At the HSEsol level, Cd₈Mg₈NP₃₁Sn₁₆ (#1) shows a calculated band gap of 1.45 eV.
At the DFT-r2SCAN level, AsHf₁₆IrO₄₈Ti₆ (#65) shows a calculated band gap of 1.29 eV.
According to DD-RSH-CAM with spin-orbit coupling, reidite (zirconium orthosilicate) (#88) has a calculated band gap of 7.30 eV. Measurements on ZrSiO4 (body-centred tetragonal, I41/amd) find a band gap of 6.5 eV (approximate experimental value).
At the DFT-r2SCAN level, Co₃Sn₄ (#12) shows a calculated band gap of 0.00 eV.
At the DFT-HSE06 level, AgCu₂Ga₃O₆ (#194) shows a calculated band gap of 1.81 eV.
At the DFT-HSE06 level, CALYO (CaYAlO₄) (#36) shows a calculated band gap of 5.62 eV.
According to DFT-r2SCAN, Ta9W18C18N9H (Amm2) (no spin) has a calculated band gap of 0.00 eV.
According to DFT-HSE06, SSe₄Zn₅ (#160) has a calculated band gap of 2.46 eV. In experiments on ZnS0.2Se0.8 (P63mc), the band gap is 2.84 eV (nanostructure, UV-vis absorption edge).
At the DFT-r2SCAN level, BCdMn₃ (#221) shows a calculated band gap of 0.00 eV.
At the r2SCAN+rVV10 level, Ge₄Se₃Te (#160) shows a calculated band gap of 0.22 eV.
According to DFT-HSE06, Na₃O₁₂S₃V (#161) has a calculated band gap of 3.35 eV.
At the DFT-r2SCAN level, As₃B₇Ge₃N₇ (#147) shows a calculated band gap of 0.83 eV.